Calculations on SrPd2SiSb [I4mm] with MS1 yield a cell volume per atom of 21 Å^3/atom.
With PBEsol, we obtain for Au₂Cd [Immm, #71] a cell volume per atom of 18 Å^3/atom.
Calculations on wurtzite CdO (+1% uniaxial strain parallel to [11̄00]) with r2SCAN yield a cell volume per atom of 16 Å^3/atom. Measurements on unstrained CdO (Fm-3m) find a volume of 12.94 Å³/atom (diffraction).
Calculations on Ir₁₀NiPt [I4/mmm, #139] with r2SCAN yield a cell volume per atom of 14 Å^3/atom.
Calculations on Ru₇Rh [P6̄m2, #187] with r2SCAN yield a cell volume per atom of 14 Å^3/atom.
With r2SCAN, we obtain for CdGeN₂ [R3̄m, #166] a cell volume per atom of 16 Å^3/atom.
With PBEsol, we obtain for Zr₂CrZn₃ [R3̄m, #166] a cell volume per atom of 16 Å^3/atom.
Calculations on CdBeSe₂ [Cm, #8] with r2SCAN yield a cell volume per atom of 22 Å^3/atom.
Calculations on Ruddlesden-Popper Ba₂SnO₄ [I4/mmm, #139] (-0.5% uniaxial strain parallel to [001]) with r2SCAN yield a cell volume per atom of 16 Å^3/atom. Experimentally, unstrained Ba2SnO4 (I4/mmm) has a volume of 16.17 Å³/atom (diffraction).
Calculations on LaSc₃Se₄O₄ [C2, #5] with PBEsol yield a cell volume per atom of 16 Å^3/atom.
With HSE06, we obtain for InYAl [P6₃/mmc, #194] a cell volume per atom of 23 Å^3/atom.
Calculations on ScCo₂Ag [P4/mmm, #123] with PBEsol yield a cell volume per atom of 14 Å^3/atom.
Calculations on HfZrRh₆ [P4/mmm, #123] with HISS+SOC yield a cell volume per atom of 15 Å^3/atom.
Calculations on Ta₂NbWRu₂ [Cmmm, #65] (at 15 GPa) with r2SCAN yield a cell volume per atom of 15 Å^3/atom.
With HSE06, we obtain for PbGe [P3m1] a cell volume per atom of 32 Å^3/atom.
With PET-OMAD-S (machine-learned potential), we obtain for TiV₅Al₂C₄ [P3m1, #156] a cell volume per atom of 11 Å^3/atom.
With PBEsol, we obtain for Al₅As₄Sb [I4̄m2, #119] a cell volume per atom of 24 Å^3/atom.
With PBEsol, we obtain for NaFeS₃ [R3̄, #148] ((0001) in-plane biaxial strain of +2%) a cell volume per atom of 19 Å^3/atom.
Calculations on Bi-I (+3% uniaxial strain parallel to [11̄00]) with PET-OMat-S (machine-learned potential) (remark: doubtful: it relaxed to a cell whose proportions differ from the given one's by over 8%) yield a cell volume per atom of 37 Å^3/atom. Experiment gives unstrained Bi (R-3m) a volume of 35.38 Å³/atom (diffraction).
Calculations on Zn₃SeC₃ [P6̄m2, #187] with HISS yield a cell volume per atom of 13 Å^3/atom.
With r2SCAN, we obtain for Zn2AlBiO6 [R3] (-1% biaxial strain in the (11-20) plane) a cell volume per atom of 11 Å^3/atom.
With PBEsol, we obtain for Mn3Al [Fm-3m] (remark: not the ground state) a cell volume per atom of 11 Å^3/atom.
Calculations on Sr2SnS3 [C2/c] with r2SCAN yield a cell volume per atom of 27 Å^3/atom.
With PBEsol, we obtain for AuPd₂In₃ [P4/mmm, #123] a cell volume per atom of 18 Å^3/atom.